formula, symmetry, system, theory, average volume per atom [Å^3/atom], experimental value
ordered PbTi0.5Hf0.5O3, #25, (001)-plane biaxial strain: -1%, LDA, 13, -
Mg4CuO5 (magnesium copper oxide), #139, (001)-plane biaxial strain: -2%, PET-OMat-S (machine-learned potential), 9, -
ordered Sn0.125Si0.875, #6, (001)-plane biaxial strain: -1%, PET-OMat-S (machine-learned potential), 22, -
ZrTiN2, P-3m1, -, SevenNet-l3i5 (machine-learned potential), 11, -
ordered InAl0.5Ga0.5O3, #8, -, SevenNet-0 (machine-learned potential), 13, -
open-framework Si (Si24), Cmcm, -, spline MEAM (force field), 21, "Si (Fd-3m): volume = 20.02 Å³/atom (298 K, diffraction)"
LaIrP (lanthanum iridium phosphide), #109, (110)-plane biaxial strain: -1.5%, PBEsol, 20, -
ZnSiN2, #156, (0001)-plane biaxial strain: -1.2%, AM05, 10, -
ordered Hf0.5Zr0.5S2, #115, -, r²SCAN+D3(BJ)+SOC, 20, -
Hf3CN2, #182, (0001)-plane biaxial strain: +0.8%, PET-MAD-S 1.6 (machine-learned potential), 12, -
InP (indium phosphide), #187, -, PET-OMat-S (machine-learned potential), 22, InP (F-43m): volume = 25.27 Å³/atom (diffraction)
hcp Pt, #194, -, PBEsol, 15, Pt (Fm-3m): volume = 15.09 Å³/atom (diffraction)
Na6ZnSn2 intermetallic, #12, -, optB88-vdW, 28, "volume = 28.26 Å³/atom (293 K, diffraction)"
Sn2S3Se, Cm, -, MACE-MPA-0+D3(BJ) (machine-learned potential), 23, -
TaIrSi (tantalum iridium silicide), #62, -, PBEsol, 15, volume = 14.64 Å³/atom (diffraction)
Cu2O, Pn-3m, -, PBEsol, 13, volume = 12.96 Å³/atom (diffraction)
orthorhombic GeSe, -, -, LDA, 21, volume = 22.91 Å³/atom (diffraction)
Ca2SiO4, #14, -1.5% uniaxial deformation along [100], PBEsol, 13, unstrained Ca2SiO4 (P21/c): volume = 12.32 Å³/atom (diffraction)
LaLuO3 (lanthanum lutetium oxide), #156, -, PBEsol, 14, -
KLaMn2O6 (potassium lanthanum manganese oxide), #123, alternating spin-up and spin-down (001) planes, PBEsol, 11, -
ordered Cd0.2Zn0.8Te, #119, -0.5% uniaxial deformation along [001], LDA, 28, -
K2NiF4-type Sr2RuO4, -, (001)-plane biaxial strain: -3%, PBEsol, 13, unstrained Sr2RuO4 (I4/mmm): volume = 13.64 Å³/atom (diffraction)
Li4Mg2PbSn intermetallic, #166, -, r²SCAN, 19, -
ordered TlBr0.5I0.5, #123, -, PBE, 42, -